Simulation summary

compound, space group, system, functional, remark, result, experiment
CuSe, C2/m, -, DFT-HSE06, -, density of states within about 0.2 eV of the Fermi energy 0.267 states/eV per atom; mean carrier speed at the Fermi energy 6.467 10⁵ m/s, -
Hf2ZrO, "Cc, #9", -, DFT-r2SCAN, -, length of lattice vector a 9.685 Å; b-axis length 5.611 Å; c-axis lattice parameter 6.068 Å; ρ_calc 11.06 g/cm^3; average nearest-neighbor distance 2.247 Å; lattice parameter β (conventional cell) 122.3 deg, -
Sm2Ir3PdSi4, "P-4m2, #115", -, PBEsol+DMFT, -, long-time d-shell moment in the paramagnet (maximum over sites) 0.038 μB; largest equal-time local magnetic moment of any d shell 0.772 μB; quasiparticle mass enhancement 1.003, -
TiCo2Sn, "P4/mmm, #123", (001) in-plane biaxial strain of -1%, DFT-PBEsol, -, cell volume per atom 13.6 A^3/atom, unstrained TiCo2Sn (Fm-3m): volume 14.02 Å³/atom (diffraction)
FeCo3B4, "Pm, #6", -2.25% axial strain in the [010] direction, PET-OMat-S (machine-learned potential), -, cell volume per atom 7.8 A^3/atom, -
C6H10Br2N2Pt, "P21/c, #14", -, r²SCAN+D3(BJ), -, CBM effective mass 4.11 m₀, -
FeAlSi2, Cmcm, +1.5% uniaxial strain along [001], DFT-r2SCAN, -, cell volume per atom 12.9 A^3/atom, -
Cs2La2OSe3, "P3m1, #156", -, DFT-HSE06, -, "computed direct gap E_g,dir 2.790 eV; hole conductivity effective mass (directional harmonic mean) 0.997 m₀", -
Mg2ZnHgSSe3, "Pm, #6", -, DFT-r2SCAN, -, cell volume per atom 25.2 A^3/atom, -
Ag2PdF3Br, "Amm2, #38", -, DFT-r2SCAN, doubtful, hole conductivity effective mass (directional harmonic mean) 1.640 m₀, -
ordered Cd0.625Hg0.375S, "P3m1, #156", "(11-20) in-plane biaxial strain of +1.6%, no out-of-plane cell relaxation", DFT-HSE06, -, "computed direct gap E_g,dir 1.141 eV", -
AlCo2Cu4, P1, -, MACE-MPA-0 (machine-learned potential), -, K_0 143 GPa, -
ScAl2Ga2N5, "I-4m2, #119", (001) in-plane biaxial strain of -0.5%, MACE-MPA-0+D3(BJ) (machine-learned potential), -, cell volume per atom 11.5 A^3/atom, -
LiYI4, "P-1, #2", -, MN12-SX, -, computed bandgap 3.41 eV, -
HfTiV2Si4, "Pmmm, #47", -, PBEsol+DMFT, -, computed bandgap 0.00 eV, -
tetradymite-type Sb2SeTe2, "R-3m, #166", -, HSEsol, -, "computed direct gap E_g,dir 0.241 eV", "band gap 0.34 eV (296 K, optical transmission)"
ZnWN2, P63mc, -, MACE-MPA-0 (machine-learned potential), -, elastic constant C44 38.78 GPa; Poisson's ratio (Voigt–Reuss–Hill average) 0.348; polycrystalline longitudinal sound velocity 5.689 km/s; transverse acoustic velocity v_T in polycrystalline form 2.749 km/s; Θ_D (elastic) 417.3 K, -
WNi4, I4/m, -, DFT (LDA), -, E_form -0.15 eV atom⁻¹, -
zincblende Si0.5Ge0.5, -, -, DFT-PBEsol, -, hole conductivity effective mass (directional harmonic mean) 0.146 m₀, -
LiYbAg2Sb2, "P-3m1, #164", (0001) in-plane biaxial strain of +1.5%, DFT-r2SCAN, -, relative change in the (0001) interplanar spacing -1.291 %, -
Rb2Na2Pb4SbAs3, Cm, -, DFT-PBEsol, -, cell volume per atom 32.4 A^3/atom, -
Hf3Zr3PtPd, R3, -, r²SCAN+rVV10, -, density of states within about 0.2 eV of the Fermi energy 1.070 states/eV per atom, -
Al, -, under +2.25% shear between [001] and [110], HISS, -, density of states within about 0.2 eV of the Fermi energy 0.326 states/eV per atom; mean carrier speed at the Fermi energy 16.59 10⁵ m/s, -
NbP, "Pnma, #62", -, PET-OMat-S (machine-learned potential), -, shear modulus (VRH average) 92.70 GPa; Hill-averaged Young's modulus 237.9 GPa; Poisson's ratio (Voigt–Reuss–Hill average) 0.283; polycrystalline longitudinal sound velocity 6.763 km/s; transverse acoustic velocity v_T in polycrystalline form 3.720 km/s; Θ_D (elastic) 496.7 K, -